{"compound": "MgNi2AuN", "space_group": "P4/mmm", "method": "AM05", "formation energy [eV/atom]": -0.27}
{"compound": "Mg2Y6Ga3Si", "space_group": "I4mm", "method": "DFT-HSE06", "formation energy [eV/atom]": -0.48}
{"compound": "TiIn3", "space_group": "I4/mmm", "method": "HISS", "volume [Å³/atom]": 20.7}
{"compound": "Ga2NAs", "space_group": "P-4m2", "system": "+1.5% shear strain between [110] and [001]", "method": "PET-OMat-S (machine-learned potential)", "remark": "without LO-TO splitting", "highest zone-center phonon [cm-1]": 483}
{"compound": "MnZn3Se4", "space_group": "P-42m, tetragonal", "method": "r2SCAN+rVV10", "remark": "doubtful: it includes the strain energy of another functional's geometry", "formation energy [eV/atom]": -0.84}
{"compound": "Hf2SiAs3", "space_group": "P-4m2, tetragonal", "method": "DFT-r2SCAN", "volume [Å³/atom]": 18.1}
{"compound": "Mg2Pb4S3Se3", "space_group": "Cm", "method": "DFT-PBEsol", "formation energy [eV/atom]": -0.77}
{"compound": "Ga2Al2N3P", "space_group": "P3m1, trigonal", "system": "under uniaxial strain of +2.4% in the [1-100] direction, other dimensions fixed", "method": "DFT-PBEsol", "remark": "doubtful", "electron-phonon coupling constant λ": 0.168, "electrons' mean free path at 300 K [nm]": 41.82}
{"compound": "Ti3MoAl2C2", "space_group": "P3m1, trigonal", "method": "DFT-r2SCAN", "density [g/cm³]": 4.850, "mean distance to the nearest neighbour [Å]": 2.280, "lattice constant a [Å]": 3.035, "lattice constant c [Å]": 13.63, "mean distance from the Mo site to its 3 nearest neighbours [Å]": 2.124}
{"compound": "Sb2S2Se", "space_group": "R-3m", "system": "at 2 GPa", "method": "HSE06+D3", "lattice constant a [Å]": 3.879, "lattice constant c [Å]": 27.53, "density [g/cm³]": 5.369, "mean distance to the nearest neighbour [Å]": 2.698, "shortest distance from S to its first shell of neighbours [Å]": 2.638, "longest distance from S to its first shell of neighbours [Å]": 2.638}
{"compound": "Cu4ZnAl", "space_group": "C2/m", "system": "+1.5% biaxial strain in the (100) plane, other dimensions held", "method": "DFT (LDA)", "density of states within about 0.2 eV of the Fermi level [states/eV per atom]": 0.272}
{"compound": "HfSnS2Te2", "space_group": "P3m1, trigonal", "system": "uniaxial strain ε = +2% along [11-20]", "method": "HISS", "theoretical band gap [eV]": 0.00}
{"compound": "Li2PdAl", "space_group": "F-43m, cubic", "method": "DFT-r2SCAN", "volume [Å³/atom]": 14.0, "experimental value": "volume 13.72 Å³/atom (diffraction)"}
{"compound": "Cu2ZnY2Se5", "space_group": "Cm, monoclinic", "method": "MACE-MPA-0 (machine-learned potential)", "lowest optical phonon at the zone centre (negative if imaginary) [cm⁻¹]": 20.45}
{"compound": "CdB2GeO6", "space_group": "R-3", "method": "SevenNet-0 (machine-learned potential)", "bulk modulus [GPa]": 135}
{"compound": "Zr3Se5Te", "space_group": "P3m1, trigonal", "method": "r2SCAN+D3(BJ)", "formation energy [eV/atom]": -1.49}